With PET-OMat-S (machine-learned potential), we obtain for Hf2Si (dihafnium silicide) (space group No. 140) a volume of 18.7 Å³/atom.
With GGA-PBEsol, we obtain for ω-titanium an average v_F of 2.354 10⁵ m/s.
Calculations on Pb4C3Ge (space group P3m1) with GGA-PBE yield a D(E) averaged from about 0.2 eV below to about 0.2 eV above E_F of 0.310 states/eV per atom.
Calculations on IrCuAl (space group No. 216) with GGA-PBEsol (remark: without LO-TO splitting) yield a top zone-centre optical mode of 279 cm⁻¹.
Calculations on Ti2TaHfSi4 (space group No. 47) with DFT-LDA yield a calculated band gap of 0.00 eV.
Calculations on anatase titanium dioxide ((001)-plane biaxial strain: +1.5%) with CHGNet 0.3.0+D3(BJ) (machine-learned potential) yield a volume of 11.5 Å³/atom. In experiments on unstrained TiO2 (I41/amd), the volume is 11.17 Å³/atom (diffraction).
With PET-OMat-S (machine-learned potential), we obtain for 3C-silicon carbide (space group No. 216) ((111)-plane biaxial strain: +1%, cell clamped out of plane) an E(ε) − E(0) of 3.658 meV/atom and an average in-plane stress (tensile positive) of 5.456 GPa.
Calculations on Ni2PAs (space group Amm2) (Amm2 order with 39% unlike pairs) with GGA-PBEsol yield an enthalpy of formation of -0.40 eV atom⁻¹.